Computed values

tetragonal BaMnAs<sub>2</sub> in I4/mmm, No. 139, at 1.5 GPa | DFT-HSE06 | largest atomic spin magnetic moment: 3.913 μB
triclinic C<sub>10</sub>H<sub>4</sub>Cl<sub>5</sub>NO<sub>2</sub>S in P-1, No. 2, -3% axial strain in the [001] direction | HSE06+D3(BJ) | calculated VBM–CBM gap: 3.2 eV
tetragonal Mn<sub>2</sub>Co<sub>4</sub>SiGe in P4/mmm, No. 123 | DFT-HSE06 | mean density of states in a window of roughly ±0.2 eV centred on E<sub>F</sub>: 0.310 states/eV per atom | degree of spin polarisation around E<sub>F</sub>: 12.15 % | arithmetic mean of the Voigt and Reuss shear moduli: 102.8 GPa | polycrystalline Young's modulus (Hill): 257.6 GPa | elastic modulus C<sub>11</sub>: 326.1 GPa | elastic modulus C<sub>12</sub>: 70.96 GPa
Hf2V6SiGe3 in C2 | PET-OMat-S (machine-learned potential) | arithmetic mean of the Voigt and Reuss shear moduli: 79.29 GPa | polycrystalline Young's modulus (Hill): 203.1 GPa | Poisson's ratio (Voigt–Reuss–Hill average): 0.281 | longitudinal wave velocity of the polycrystalline aggregate: 5.636 km/s | transverse sound velocity v<sub>t</sub> of the polycrystalline aggregate: 3.112 km/s | Debye temperature (elastic): 415.3 K
tetragonal TiNiZn<sub>4</sub>Cd<sub>2</sub> in P4/mmm, No. 123 | WC | mean density of states in a window of roughly ±0.2 eV centred on E<sub>F</sub>: 0.406 states/eV per atom
alpha-diplatinum silicide, -1% axial strain in the [110] direction | DFT-HSE06 | calculated VBM–CBM gap: 0.0 eV
tetragonal Ti<sub>3</sub>Ir in P4/mmm, No. 123 | DFT (LDA) | mean density of states in a window of roughly ±0.2 eV centred on E<sub>F</sub>: 1.564 states/eV per atom | mean Fermi speed: 2.734 10⁵ m/s | arithmetic mean of the Voigt and Reuss shear moduli: 72.42 GPa | polycrystalline Young's modulus (Hill): 193.2 GPa | Poisson's ratio (Voigt–Reuss–Hill average): 0.334 | longitudinal wave velocity of the polycrystalline aggregate: 5.540 km/s
tetragonal MgV<sub>2</sub>O<sub>4</sub> in I4<sub>1</sub>/amd, No. 141, at 5 GPa | CAM-B3LYP | largest atomic spin magnetic moment: 1.800 μB [measured: MgV2O4 (I41/amd) at ambient pressure: ordered moment 0.7 μB (for V, neutron diffraction)]
PbC2O4 in C2/c, on the lattice of SnC2O4 | mBJ | calculated VBM–CBM gap: 4.3 eV
RbKZnTe in F-43m | SevenNet-0 (machine-learned potential) | average volume per atom: 38 Å^3/atom
monoclinic Cs<sub>2</sub>SnBrCl<sub>3</sub>I<sub>2</sub> in Cm, No. 8 | DFT-HSE06 | E<sub>form</sub>: -1.4 eV atom⁻¹
Mg2Sc2Pt3 in R-3m, -3% biaxial strain in the (0001) plane | SCAN+rVV10 | mean density of states in a window of roughly ±0.2 eV centred on E<sub>F</sub>: 0.489 states/eV per atom | energy relative to the unstrained structure: 24.48 meV atom⁻¹ | mean in-plane stress σ<sub>∥</sub> (positive = tensile): -7.090 GPa
tetragonal Fe<sub>2</sub>PtB<sub>2</sub> in P4/mbm, No. 127 | DFT (LDA) | mean density of states in a window of roughly ±0.2 eV centred on E<sub>F</sub>: 0.835 states/eV per atom | degree of spin polarisation around E<sub>F</sub>: -24.11 % | arithmetic mean of the Voigt and Reuss shear moduli: 79.35 GPa | polycrystalline Young's modulus (Hill): 217.3 GPa | elastic modulus C<sub>11</sub>: 387.8 GPa | elastic modulus C<sub>12</sub>: 204.2 GPa
BaSrIn2Al2Te8 in P422 | PET-MAD-S 1.6 (machine-learned potential) | E<sub>form</sub>: -1.0 eV atom⁻¹
orthorhombic TiTaCr<sub>2</sub>N<sub>4</sub> in Pmm2, No. 25, at 4.5 GPa | DFT-PBEsol | average volume per atom: 9 Å^3/atom
Bi2S3 in P31c, +1.6% biaxial strain in the (0001) plane | DFT-HSE06 | electron effective mass m*: 0.27 m0 [measured: Bi2S3 (Pnma): electron mass 0.76 m_e (polycrystal, 3.4e+19 carriers per cm³, 295 K)]